When LaPd3Se4 [Pm-3n] is calculated with PBE, the volume is 23 Å³/atom.
We ran PBE+U on Mg2NiAlO5 [Ima2, #46] and found that its largest spin moment on one atom is 1.330 μB.
When rocksalt CaSe (+1.5% uniaxial strain along [110], other dimensions held) is calculated with GW (G0W0 from PBE), the computed smallest direct gap is 4.281 eV. Experimentally, unstrained CaSe (Fm-3m) has a smallest direct gap of 4.9 eV.
We ran r2SCAN on LaAlZrO5 [Amm2, #38] (at 6 GPa) and found that its volume is 15 Å³/atom.
When Ag2PbSnS4 [C2/m, #12] (-0.8% uniaxial strain along [100]) is calculated with PBE+D3, the computed band gap is 0.0 eV.
When Pd2NiPtGe4 [Pm] (+3% biaxial strain in the (100) plane) is calculated with PBEsol, the computed band gap is 0.0 eV.
We ran PBEsol on AuCu3-type ThSn3 [Pm-3m, #221] (-1% biaxial strain in the (001) plane) and found that its density of states within about 0.2 eV of the Fermi level is 0.725 states/eV per atom, its energy relative to the unstrained cell is 1.103 meV/atom and its mean in-plane stress, positive in tension is -0.689 GPa.
When In5BN3P3 [Cm, #8] is calculated with PBE, the volume is 19 Å³/atom.
When YCd4PO4 [P4/mmm, #123] is calculated with LDA, the volume is 16 Å³/atom.
When Zr3Al3C5 [P63/mmc] is calculated with r2SCAN, the volume is 12 Å³/atom.
We ran PBE on InScO3 [P6_3/mmc, #194] (remark: doubtful) and found that its birefringence (extraordinary less ordinary index) is -0.016.
We ran HSE06@PBE on In2GaAlAs2P2 [Pmm2] and found that its computed smallest direct gap is 1.659 eV.
When FeB2 [P6/mmm] is calculated with PBE, the density of states within about 0.2 eV of the Fermi level is 0.654 states/eV per atom, the mean Fermi velocity is 3.348 10⁵ m/s, the spin polarisation near the Fermi level is -47.97 % and the largest spin moment on one atom is 0.625 μB.
We ran GLLB-SC on Cd2ZnSe3 [I-4m2, #119] and found that its hole mass (harmonic mean over directions) is 0.236 m_e.
When L12 ZrIr3 [Pm-3m] is calculated with optB88-vdW, the volume is 16 Å³/atom. Measurements on it find a volume of 15.33 Å³/atom (diffraction).
We ran PBE on InMn2AlSn2 [P4mm, #99] (spins alternating (001) planes) and found that its lattice constant a is 4.296 Å, its lattice constant c is 6.400 Å, its density is 6.878 g/cm³ and its mean distance to the nearest neighbour is 2.748 Å.